| Crystal | Space group | System | Theory | Remark | Result | lab value |
|---|---|---|---|---|---|---|
| CoCuS2 | P-6m2 | - | LDA | - | mean density of states in a window of roughly ±0.4 eV centred on EF 0.855 states/eV per atom; spin polarization near the Fermi level -38.61 %; maximum spin magnetic moment on a single atom 1.493 Bohr magnetons | - |
| proustite (Ag3AsS3) | - | +3% uniaxial strain along [0001], other dimensions held | GGA-PBEsol | - | theoretical smallest direct gap 1.466 eV | unstrained Ag3AsS3 (R3c): smallest direct gap = 2.17 eV (optical absorption) |
| KLaO6Sn2 | P4/mmm | +2% biaxial strain in the (110) plane, other dimensions held | PBEsol+SOC | doubtful | hole effective mass (harmonic mean over directions) 1.756 mₑ | - |
| GeSc4Te7 | P-3m1 | - | GGA-PBEsol | - | theoretical smallest direct gap 0.996 eV | - |
| NaLiAl2O4 | C2221 | - | GGA-PBEsol | - | transverse sound velocity vt of the polycrystalline aggregate 4.025 km s⁻¹; θD from the mean sound velocity 590.4 K | - |
| EuGa5HoPd3 | Cmc21 | - | PBE+U | - | heat of formation -0.66 eV atom⁻¹ | - |
| Ge3Hf3N16Si6 | P1 | - | LDA | - | hole effective mass (harmonic mean over directions) 2.203 mₑ | - |
| MnMoO4 | Cmmm | +0.5% biaxial strain in the (010) plane | LDA | - | mean density of states in a window of roughly ±0.2 eV centred on EF 0.509 states/eV per atom; spin polarization near the Fermi level -46.40 %; maximum spin magnetic moment on a single atom 2.147 Bohr magnetons; strain energy per atom 0.881 meV/atom; direction-averaged in-plane stress σip (positive for tension) 3.359 GPa | - |
| CrGaS2Br2 | - | sheet | RPBE | - | maximum spin magnetic moment on a single atom 3.127 Bohr magnetons | - |
| Hf2O8TiV | P2 | -1.2% uniaxial strain along [010] | GGA-PBEsol | - | lattice parameter a 5.479 Å; b lattice parameter 5.397 Å; c 5.699 Å; theoretical density 6.538 g cm⁻³; average nearest-neighbour interatomic distance 1.929 Å; shortest Hf–X distance (X in the first shell) 2.030 Å | - |
| AsGa3Sb2 | Imm2 | - | GGA-PBE | - | lattice parameter a 4.294 Å; b lattice parameter 12.86 Å; c 6.051 Å; theoretical density 5.242 g cm⁻³; average nearest-neighbour interatomic distance 2.564 Å; shortest Ga–X distance (X in the first shell) 2.497 Å | - |
| Pb3Ti2SnO9 | P4/mmm | at 12 GPa | GGA-PBEsol | doubtful | hole effective mass (harmonic mean over directions) 0.430 mₑ | - |
| GaInN3Sc | P3m1 | -2.4% biaxial strain in the (10-10) plane | GW (G0W0@LDA) | - | theoretical band gap 2.81 eV | - |
| bct Sn | I4/mmm | - | GGA-PBEsol | - | cell volume per atom 26.4 Å3/atom | volume = 29.51 Å³/atom (diffraction) |
| Li2MgO6Si2 | R-3 | at 3 GPa | PBE+D3 | - | hole effective mass (harmonic mean over directions) 2.572 mₑ | - |
| SnPtS4 | - | sheet, +3% uniaxial strain along a shortest lattice vector | r²SCAN | - | strain energy per atom 8.976 meV/atom; uniaxial membrane stress (negative in compression) 2.577 N/m | - |